At the PET-OMat-S (machine-learned potential) level, AgCuNiSn (F-43m) shows an E_f of 0.00 eV/atom.

According to PBE, the (111) surface plane of Pd (13.7 Å slab) has a DOS near E_F (about ±0.2 eV) of 2.330 states/eV per atom.

According to PBE, neutral B in an interstitial position (B_i) in ThCr2Si2-type BaPd2As2 (supercell size: 25 atoms, reference: pure elements) has an E_f of 1.19 eV.

At the PBE+D3(BJ) level, a sheet of Sb2SSeTe (R3m) (1 layer) (remark: doubtful) shows a conduction band minimum below the vacuum level of 4.89 eV.

At the PBEsol level, Mo-site Bi (Bi_Mo) (site 2 of 3) in a sheet of TaMo3Se8 (site fraction 1/9) shows a WF of 5.31 eV.

According to PBE, a neutral vacant Hg site (Va_Hg) in HgZnSiSe4 (I-4) (supercell size: 35 atoms, reference: pure elements) has an E_f of 2.21 eV.

According to PBE, NbAs (I41md) has a unit-cell parameter a of 3.471 Å, a lattice parameter c of 11.74 Å, a theoretical density of 7.882 g/cc, a mean nearest-neighbour distance of 2.629 Å and a minimum interatomic distance of 2.629 Å. In the lab, it shows a = 3.453, c = 11.672 Å and a density of 7.93 g/cm³ (tetragonal).

According to PET-OMat-S (machine-learned potential), the (11-20) surface plane of MgCdS2 (R3m) (8.1 Å slab) has a surface energy γ of 0.44 J/m2.

According to PBE, Zn-site Al (Al_Zn) (site 1 of 4) in MnZn4Se5 (Cm) (site fraction 1/12) (remark: doubtful: the moment doesn't fit the electron count, so bands are partly filled on this k-mesh) has a calculated energy gap between occupied and unoccupied states of 0.000 eV.

According to MACE-MPA-0 (machine-learned potential), the (010) surface of PtPd2Ni3Si3 (Amm2) (15.7 Å film) has a surface energy γ of 1.66 J/m2.

At the PBE level, coloradoite (HgTe) shows a unit-cell parameter a of 6.652 Å, a theoretical density of 7.407 g/cc, a mean nearest-neighbour distance of 2.880 Å and a mean interatomic distance between tellurium and its 4 nearest neighbouring atoms of 2.880 Å. Experiment gives it a = 6.461 Å (zinc-blende) and a density of 8.12 g/cm³ (zincblende, 300 K).

At the r2SCAN level, WSiC2 (P63mc) (remark: doubtful: it includes the strain energy of another functional's geometry) shows an E_f of 0.27 eV/atom.

According to PBEsol, Li4SiGeO6 (Cm) has an average high-frequency dielectric constant of 2.884 and a n_avg (long-wavelength limit, mean over directions) of 1.698.

At the PBEsol level, the (100) surface plane of YAl4N5 (C2/m) (13.0 Å slab) shows a surface energy γ of 2.64 J/m2.

At the r2SCAN level, Ga2Al3InP4As2 (Cm) (remark: doubtful) shows a CBM effective mass of 0.36 m0.

At the PBE level, ZrTiO4 (P21) shows a unit-cell parameter a of 5.021 Å, a length of lattice vector b of 5.083 Å, a lattice parameter c of 5.207 Å, a theoretical density of 5.145 g/cc, a mean nearest-neighbour distance of 1.993 Å and a conventional unit cell angle β of 99.45 °. Measurements on ZrTiO4 (orthorhombic, Pbcn) find a density of 5.15 g/cm³ (theoretical density from unit cell).

At the r2SCAN level, Se-site Sb (Sb_Se) (site 1 of 2) in Ga4TeSe2S (P3m1) (site fraction 1/8) (remark: doubtful: it includes the strain energy of another functional's geometry) shows an energy of substitution of 2.13 eV.

At the LAK level, the (11-20) surface of Al2NP (P3m1) (5.2 Å film) (remark: doubtful: it includes the strain energy of another functional's geometry) shows a surface energy γ of 0.76 J/m2.

According to PBE, neutral antisite S on the Pt sublattice (S_Pt) in SnPtS4 (P3m1) (supercell size: 24 atoms, reference: pure elements) (remark: doubtful: it includes the strain energy of another functional's geometry) has an E_f of 2.77 eV.

According to PBE, a neutral vacant B site (Va_B) in NaPt3B (P6/mmm) (simulation box of 30 atoms) has a DOS near E_F (about ±0.4 eV) of 0.367 states/eV per atom.

At the revPBE level, the (010) surface of SnGeTe2 (Cm) (12.9 Å film) shows a VBM depth below vacuum of 4.62 eV.

At the PBE level, CuAlHfTiO6 (R3) shows a Debye characteristic temperature from elastic data of 474.5 K.

According to optB88-vdW, Sn2Ge3 (Cm) has a DOS near E_F (about ±0.4 eV) of 0.078 states/eV per atom.

According to PBEsol, In-site Si (Si_In) in Ga2InSb3 (P3m1) (site fraction 1/4) has a unit-cell parameter a of 4.422 Å, a lattice parameter c of 10.71 Å, a doped-site bond distance d_avg, averaged over the 4 nearest neighbours of 2.625 Å and a volumetric strain based on volume per atom of -1.275 %.

At the r2SCAN level, a neutral vacant Br site (Va_Br) in K4Br3Cl (Im-3m) (simulation box of 32 atoms) shows a net magnetic moment of the simulation cell (spin only) of 1 μ_B and a maximum atom-resolved spin moment of 0.015 μ_B.

At the LDA level, a neutral Li vacancy in ilmenite-type LiAsO3 (R-3) (40-atom cell) shows an average displacement of first-nearest-neighbor atoms away from the defect site of 0.034 Å and a greatest distance moved by any host atom of 0.104 Å.

At the PBE+D3(BJ) level, a two-dimensional structure of SnGeSe4 (C2/m) (2 layers thick) shows a VBM depth below vacuum of 5.68 eV.

At the PBE level, tetragonal NaNbO3 (P4/mbm) shows a highest Gamma-point phonon wavenumber of the calculated cell of 855.6 1/cm.

According to PBEsol, Nb2C (Pnma) has an E_f of -0.57 eV/atom. As measured, Nb2C (β) has a formation enthalpy of -195 kJ/mol (298.15 K).

At the MACE-MPA-0 (machine-learned potential) level, Ba3CaZn2N4 (Amm2) shows an E_f of -0.48 eV/atom.

According to PBE, Hf2TiNb2C2N3 (Imm2) has a DOS near E_F (about ±0.4 eV) of 0.397 states/eV per atom.

According to PBEsol, SiSn (Cm) has an E_f of 0.12 eV/atom.